[PET-OMAD-S (machine-learned potential)] ordered In0.75Ga0.25Sb0.5As0.5 (P-4m2, tetragonal): elastic stiffness coefficient c44 = 30.79 GPa, ν_VRH = 0.294, empirically predicted hardness HV = 3.500 GPa, isotropic aggregate VP = 3.760 km s⁻¹, transverse acoustic velocity vT in polycrystalline form = 2.032 km s⁻¹, Debye temperature ΘD from the average sound velocity = 217.6 K
[PET-OMat-S (machine-learned potential)] TiNiSi2 (P4/mmm, tetragonal): elastic stiffness coefficient c44 = 60.49 GPa
[PET-MAD-S 1.6 (machine-learned potential)] Cs2NaI3 (P-3m1, trigonal): elastic stiffness coefficient c44 = 9.39 GPa
[MACE-MPA-0 (machine-learned potential)] Mn2CoNiSb2 (R3m, rhombohedral): elastic stiffness coefficient c44 = 58.81 GPa, ν_VRH = 0.262, isotropic aggregate VP = 5.003 km s⁻¹, transverse acoustic velocity vT in polycrystalline form = 2.841 km s⁻¹, Debye temperature ΘD from the average sound velocity = 365.4 K
[WC] PbZnSeTe (P3m1, trigonal): elastic stiffness coefficient c44 = -17.51 GPa
[MACE-MPA-0 (machine-learned potential)] ScGa3B4O12 (R32, rhombohedral): elastic stiffness coefficient c44 = 42.01 GPa, ν_VRH = 0.333, isotropic aggregate VP = 7.854 km s⁻¹, transverse acoustic velocity vT in polycrystalline form = 3.932 km s⁻¹, Debye temperature ΘD from the average sound velocity = 617.0 K
[DFT (PBE)] B2 AlRu (Pm-3m, cubic): elastic stiffness coefficient c44 = 125.4 GPa, ν_VRH = 0.278, isotropic aggregate VP = 6.678 km s⁻¹, transverse acoustic velocity vT in polycrystalline form = 3.705 km s⁻¹, Debye temperature ΘD from the average sound velocity = 515.3 K [expt.: Poisson's ratio = 0.28 (polycrystal, experimental column of Table 8)]
[PET-OMat-S+D3(BJ) (machine-learned potential)] Na2SnTeO6 (R-3): elastic stiffness coefficient c44 = 58.83 GPa
[GFN1-xTB (tight binding)] InGa5P5Sb (P3m1): elastic stiffness coefficient c44 = 26.03 GPa, ν_VRH = 0.299, empirically predicted hardness HV = 4.842 GPa, isotropic aggregate VP = 5.090 km s⁻¹, transverse acoustic velocity vT in polycrystalline form = 2.728 km s⁻¹, Debye temperature ΘD from the average sound velocity = 315.5 K
[PET-OMat-S (machine-learned potential)] Fe2CoMn2 (I4mm, tetragonal): elastic stiffness coefficient c44 = 120.5 GPa, ν_VRH = 0.264, isotropic aggregate VP = 5.711 km s⁻¹, transverse acoustic velocity vT in polycrystalline form = 3.232 km s⁻¹, Debye temperature ΘD from the average sound velocity = 477.4 K
[PET-OMat-S (machine-learned potential)] Zr4Al2CN (P-3m1, trigonal): elastic stiffness coefficient c44 = 87.85 GPa, ν_VRH = 0.226, isotropic aggregate VP = 6.564 km s⁻¹, transverse acoustic velocity vT in polycrystalline form = 3.906 km s⁻¹, Debye temperature ΘD from the average sound velocity = 500.9 K
[PET-MAD-S 1.6 (machine-learned potential)] ordered Si0.5Ge2.5N4 (I-4, tetragonal): elastic stiffness coefficient c44 = 171.1 GPa, ν_VRH = 0.273, empirically predicted hardness HV = 17.73 GPa, isotropic aggregate VP = 8.300 km s⁻¹, transverse acoustic velocity vT in polycrystalline form = 4.636 km s⁻¹, Debye temperature ΘD from the average sound velocity = 692.5 K